Fe₂PtPd (space group Pmmm)
functional: SevenNet-0 (machine-learned potential)
formation enthalpy: -0.17 eV per atom

BaPBr (space group Cc)
functional: DFT-r2SCAN
remark: doubtful: it includes the strain energy of another functional's geometry
formation enthalpy: -1.08 eV per atom

Ti₂TaCrC₂ (space group P6₃/mmc)
functional: DFT-PBE
remark: doubtful: it includes the strain energy of another functional's geometry
formation enthalpy: -0.49 eV per atom

antiperovskite Y₃AlC
functional: DFT-r2SCAN
formation enthalpy: -0.58 eV per atom

PdNiGe₂ (space group Pmc2₁)
functional: DFT-PBEsol
remark: doubtful: it includes the strain energy of another functional's geometry
formation enthalpy: -0.42 eV per atom

FeMoCo₃Pt₃ (space group P4̄m2), (1+1) SL
functional: SevenNet-l3i5 (machine-learned potential)
formation enthalpy: -0.14 eV per atom

ordered Hg₀.₅Zn₀.₅Se₀.₅Te₀.₂₅S₀.₂₅ (space group P3m1), (2+2) SL
functional: DFT-PBEsol
formation enthalpy: -0.36 eV per atom

L12 Ni₃Fe (space group Pm3̄m)
functional: PET-OMat-S (machine-learned potential)
formation enthalpy: -0.09 eV per atom

ordered Be₄CuMg₀.₅Cd₀.₅ (space group P4̄m2), (2+2) SL
functional: DFT-PBE
formation enthalpy: 0.02 eV per atom

CoNiTa₄ (space group P4/nmm), (2+2) SL
functional: DFT-PBE
remark: doubtful: it includes the strain energy of another functional's geometry
formation enthalpy: 0.30 eV per atom

W2VCrN4 (space group Pmm2), 2 + 2 superlattice
functional: DFT-PBEsol
remark: doubtful: it includes the strain energy of another functional's geometry
formation enthalpy: -0.69 eV per atom

NbS₂, 2D sheet
functional: PBE+D3(BJ)
formation enthalpy: -1.06 eV per atom

Cs₂PtC₂ (space group P3̄m1)
functional: rSCAN
remark: doubtful: it includes the strain energy of another functional's geometry
formation enthalpy: -0.19 eV per atom

Hf₂Zr₂NbVN₆ (space group P3m1), (2+2) SL
functional: DFT-PBE
formation enthalpy: -1.43 eV per atom

In2Al2P2BiSb (space group Pm), 1 + 1 superlattice
functional: DFT-PBE
formation enthalpy: -0.09 eV per atom

ZnCdC2O6 (space group R32), 2 + 2 superlattice
functional: SevenNet-l3i5+D3(BJ) (machine-learned potential)
formation enthalpy: -1.42 eV per atom

Th₂Sn₃Bi₃ (space group R3̄m), (1+1) SL
functional: DFT-PBEsol
formation enthalpy: -0.45 eV per atom

HfCo₂ (space group Fd3̄m)
functional: DFT (LDA)
formation enthalpy: -0.44 eV per atom
experiment: formation enthalpy -118 kJ/mol (by direct synthesis calorimetry)

PbSnSTe (space group Pmm2)
functional: DFT-PBE
formation enthalpy: -0.35 eV per atom

Ge₂SbBiSe₅, 2D sheet
functional: PET-MAD-S 1.6 (machine-learned potential)
remark: doubtful: it includes the strain energy of another functional's geometry
formation enthalpy: -0.25 eV per atom

Sr₂CuO₂Te (space group P4/mmm)
functional: MACE-MPA-0 (machine-learned potential)
formation enthalpy: -1.84 eV per atom

Ni₂MnFe (space group P6̄m2), (2+2) SL
functional: SevenNet-l3i5 (machine-learned potential)
formation enthalpy: 0.00 eV per atom

TaWN2 (space group P-6m2)
functional: DFT-PBEsol
formation enthalpy: -0.81 eV per atom

Cd4S2TeSe (space group I-42m)
functional: PET-OMAD-S (machine-learned potential)
formation enthalpy: -0.53 eV per atom

Pt₃SnPbTeS (space group R3m), (2+2) SL
functional: DFT-PBEsol
remark: doubtful: it relaxed to a cell whose proportions differ from the given one's by over 8%
formation enthalpy: -0.27 eV per atom

CoNiAsP (space group P-3m1), 4 + 4 superlattice
functional: DFT-PBE
formation enthalpy: -0.34 eV per atom

SnPbGe₂P₂As₂ (space group Cm), (2+2) SL
functional: DFT-PBE
remark: doubtful: it includes the strain energy of another functional's geometry
formation enthalpy: 0.08 eV per atom

YTlOSe (space group Pmm2)
functional: DFT-PBEsol
remark: doubtful: it includes the strain energy of another functional's geometry
formation enthalpy: -1.59 eV per atom

WS₂, 2D sheet
functional: PW91
remark: doubtful: it includes the strain energy of another functional's geometry
formation enthalpy: -0.84 eV per atom

NiFe₂Co (space group P6̄m2)
functional: RPBE
formation enthalpy: 0.04 eV per atom

FeCoNi₂B₄ (space group Pmm2), (1+1) SL
functional: SevenNet-l3i5 (machine-learned potential)
formation enthalpy: -0.30 eV per atom

HfSnS₃Se (space group P3m1)
functional: rev-vdW-DF2
remark: doubtful: it includes the strain energy of another functional's geometry
formation enthalpy: -0.99 eV per atom